DFT results

Task: estimate the r2SCAN result for tungsten iron phosphide (WFeP2) (P21/m, monoclinic) (no spin).
Answer: volume 13.1 Å³/atom

Experimentally, CsCrCl3 (P63mc) has a volume of 28.38 Å³/atom (diffraction).
Task: estimate the r2SCAN+U+rVV10 result for CsCrCl3 (cesium trichlorochromate(II)) (Cc, monoclinic).
Answer: volume 26.6 Å³/atom

Task: estimate the HSE06 result for calcium magnesium cadmium phosphide (CaMgCdP2) (P3m1, trigonal).
Answer: volume 21.9 Å³/atom

In experiments on PbSe (Fm-3m), the volume is 28.71 Å³/atom (diffraction).
Q: What does r2SCAN give for PbSe (lead monoselenide) (P4/nmm, tetragonal)?
A: The volume is 29.5 Å³/atom.

Task: estimate the r2SCAN result for LuNi2In intermetallic (Fm-3m, cubic).
Answer: volume 16.1 Å³/atom

Q: What does r2SCAN give for TaGaAl2 intermetallic (I4/mmm, tetragonal)?
A: The volume is 15.6 Å³/atom.

Task: estimate the PBE result for thallium titanium sulfide (Tl4TiS4) (Cc, monoclinic).
Answer: volume 31.8 Å³/atom

Experiment gives GeSU (P4/nmm) a volume of 20.11 Å³/atom (diffraction).
Task: estimate the r2SCAN result for GeSU (P4/nmm, tetragonal).
Answer: volume 21.1 Å³/atom

Task: estimate the r2SCAN result for cesium copper oxide (Cs4CuO3) (C2/m, monoclinic).
Answer: volume 27.8 Å³/atom

Q: What does PBE give for lanthanum nickel arsenide (La2NiAs2) (Ibam, orthorhombic)?
A: The volume is 24.7 Å³/atom.

Task: estimate the PBE result for UPt4In (F-43m).
Answer: volume 18.6 Å³/atom

Q: What does r2SCAN give for rubidium manganese iron selenide (Rb3MnFeSe4) (Cmm2, orthorhombic)?
A: The volume is 33.4 Å³/atom.

Task: estimate the r2SCAN result for lutetium platinum silicide (LuPtSi2) (Immm, orthorhombic).
Answer: volume 17.4 Å³/atom

Q: What does PBE give for B2CaO6Si (I4/m, tetragonal)?
A: The volume is 9.8 Å³/atom.

Task: estimate the PBE result for La4O4SSe (P2/m, monoclinic).
Answer: volume 20.4 Å³/atom

Task: estimate the PBE result for V5Re2B8 (Immm).
Answer: volume 9.1 Å³/atom

Q: What does r2SCAN+rVV10 give for lithium rhodium germanide (Li3RhGe) (R3m, rhombohedral)?
A: The volume is 13.8 Å³/atom.

Experiment gives As2Te3 (C2/m) a volume of 28.35 Å³/atom (300 K, diffraction).
Task: estimate the rev-vdW-DF2 result for monoclinic arsenic(III) telluride.
Answer: volume 28.8 Å³/atom

Q: What does r2SCAN give for Cs4Pb2Sn3 intermetallic (P21, monoclinic)?
A: The volume is 49.1 Å³/atom.

Task: estimate the r2SCANh result for ordered Rb0.5K0.5NbO3 (P4/mmm, tetragonal) (no spin).
Answer: volume 12.8 Å³/atom

Task: estimate the r2SCAN+rVV10 result for Br3PZn3 (Pm, monoclinic).
Answer: volume 25.5 Å³/atom

Q: What does PBE give for Mn2GeO4 (manganese(II) orthogermanate) (Fd-3m, cubic)?
A: The volume is 11.4 Å³/atom.

Task: estimate the r2SCAN result for Lu3Rb2S4Sb (R-3m, rhombohedral).
Answer: volume 26.7 Å³/atom

Task: estimate the r2SCAN+U result for copper cobalt oxide (Cu2Co7O9) (C2/m, monoclinic).
Answer: volume 9.8 Å³/atom

Q: What does r2SCAN+U give for Co2O3 (cobalt sesquioxide) (C2/m, monoclinic)?
A: The volume is 9.9 Å³/atom.

Task: estimate the r2SCAN result for CsOs(PO4)2 (P-3).
Answer: volume 15.7 Å³/atom

Task: estimate the PBE result for Ti3SnB (Pm-3m).
Answer: volume 16.1 Å³/atom

In the lab, CuCl (P63mc) shows a volume of 21.25 Å³/atom (diffraction).
Q: What does r2SCAN+rVV10 give for copper monochloride-IV?
A: The volume is 16.9 Å³/atom.

Task: estimate the r2SCAN result for G-phase Co16Si7Ta6.
Answer: volume 11.9 Å³/atom

Q: What does r2SCAN give for magnesium nickel carbide (MgNi3C) (Pm-3m, cubic)?
A: The volume is 10.8 Å³/atom.

Q: What does r2SCAN give for Au2Cd3H3Ho3Rh (P-62m, hexagonal)?
A: The volume is 16.9 Å³/atom.

Measurements on VO2 (P21/c) find a volume of 9.79 Å³/atom (diffraction).
Task: estimate the r2SCAN result for VO2 (P21/c).
Answer: volume 11.0 Å³/atom